DFT results

r2SCAN predicts that Co2MnSn (Fm-3m) has a volume per atom of 13 Å^3/atom. Measurements on Co2MnSn (Fm-3m) find a volume of 13.57 Å³/atom (diffraction).

PBEsol gives Ge2Pt5Rb (P4/mmm) a volume per atom of 21 Å^3/atom.

r2SCAN predicts that Cu2HNi (P4/nmm) has a volume per atom of 9 Å^3/atom.

HSE06 gives BaS4Y2 (Pnma) a volume per atom of 26 Å^3/atom.

r2SCAN gives C15 CaIr2 a volume per atom of 18 Å^3/atom.

r2SCAN gives As2CaMg2 (P-3m1) a volume per atom of 23 Å^3/atom. As measured, it has a volume of 23.26 Å³/atom (diffraction).

r2SCAN gives Ce7Ga (Fm-3m) a volume per atom of 25 Å^3/atom.

r2SCAN predicts that Ga6Si5 (R-3c) has a volume per atom of 19 Å^3/atom.

r²SCAN+rVV10 predicts that half-Heusler NiSbYb has a volume per atom of 21 Å^3/atom. When it is measured, the volume is 20.23 Å³/atom (diffraction).

r²SCAN+rVV10 predicts that As3Ge2Hg2P (C2) has a volume per atom of 24 Å^3/atom.

r²SCAN+rVV10 predicts that BiPd2Te (P-6m2) has a volume per atom of 22 Å^3/atom.

r2SCAN predicts that Co16Ru47Ge (Cm) has a volume per atom of 13 Å^3/atom.